First-principles data

We ran r²SCAN on Ag2CdSiTeS3 [Cm] and found that its net magnetization is 0.00 Bohr magnetons per atom.

When SrTeO4 [P21/c] is calculated with r2SCAN+rVV10, the net magnetization is 0.00 Bohr magnetons per atom.

When TiNb$_{4}$C$_{4}$ [Cm, No. 8] is calculated with r²SCAN, the net magnetization is 0.00 Bohr magnetons per atom.

When UCo$_{2}$Si$_{2}$ [C2/m, No. 12] is calculated with r²SCAN, the net magnetization is 0.00 Bohr magnetons per atom.

When YThMn$_{4}$Ge$_{4}$ [P4/mmm, No. 123] is calculated with r²SCAN, the net magnetization is 0.00 Bohr magnetons per atom.

We ran r²SCAN on Gd$_{3}$WO$_{6}$(BO$_{3}$) [P6$_{3}$, No. 173] (remark: the magnetic order is undecided) and found that its net magnetization is 0.50 Bohr magnetons per atom.

We ran r²SCAN on quaternary Heusler MnCoNiSn [F-43m] and found that its net magnetization is 1.49 Bohr magnetons per atom. Experimentally, it has a saturation moment per atom of 1.2 μB (5 K, magnetisation isotherm to 50 kOe).

When Bi$_{6}$MoO$_{12}$ [R$\bar{3}$, No. 148] is calculated with HSE, the net magnetization is 0.00 Bohr magnetons per atom.

When Zn$_{2}$NBr [Pna2$_{1}$, No. 33] is calculated with r2SCAN+rVV10, the net magnetization is 0.00 Bohr magnetons per atom.

When Co$_{2}$TaSe$_{2}$ [Pnma, No. 62] is calculated with r2SCAN+rVV10 (remark: the magnetic order is undecided), the net magnetization is 0.00 Bohr magnetons per atom.

We ran LDA on BaZrN$_{2}$ [P4/nmm, No. 129] and found that its net magnetization is 0.00 Bohr magnetons per atom.

We ran r²SCAN on Hf$_{4}$AlN$_{2}$ [Cmcm, No. 63] and found that its net magnetization is 0.00 Bohr magnetons per atom.

We ran r2SCAN+rVV10 on Cu$_{2}$HgSnSe$_{3}$S [Cm, No. 8] and found that its net magnetization is 0.00 Bohr magnetons per atom.

We ran r²SCAN on GdHfN$_{2}$ [R$\bar{3}$m, No. 166] and found that its net magnetization is 0.00 Bohr magnetons per atom.

When antimony oxysulfide (Sb$_{2}$OS$_{2}$) [P4/nmm, No. 129] is calculated with r2SCAN+rVV10, the net magnetization is 0.00 Bohr magnetons per atom.

When YSbSe$_{3}$ [P2$_{1}$/m, No. 11] is calculated with r²SCAN, the net magnetization is 0.00 Bohr magnetons per atom.